rVV10 gives C2BrNO (P-1) a formation energy per atom of -0.1 eV atom⁻¹.
r2SCAN gives K2HfH6 (P-62m) a calculated lowest direct bandgap of 4.547 eV.
HSE06 predicts that ordered Hf0.5Zr0.5Ag (P4mm) has a formation energy per atom of -0.1 eV atom⁻¹.
r2SCAN+D3(BJ)-ATM gives rhombohedral double perovskite Ba2BiSbO6 an average volume per atom of 16 Å3/atom. Experiment gives Ba2BiSbO6 (R-3) a volume of 15.66 Å³/atom (diffraction).